First-principles data

[DFT-r2SCAN] cubic Ag2S [Pn-3m]: volume = 26 Å³/atom; vs measured: Ag2S (P21/c): volume 18.95 Å³/atom (diffraction)